Calculated properties

Formula	Symmetry	Case	expt.	Theory	Remark	Result
wurtzite ZnTe	-	+3% biaxial strain parallel to (11-20), zero out-of-plane strain	unstrained ZnTe (F-43m): highest zone-centre phonon 176.8 cm⁻¹ (inelastic neutron scattering at room temperature)	DFT (r2SCAN)	without LO-TO splitting	ω_max(Γ) 163 1/cm
Ti6InSb2	P-62m	-	-	DFT (r2SCAN)	-	electronic density of states near the Fermi level (within about 0.2 eV) 0.528 states/eV per atom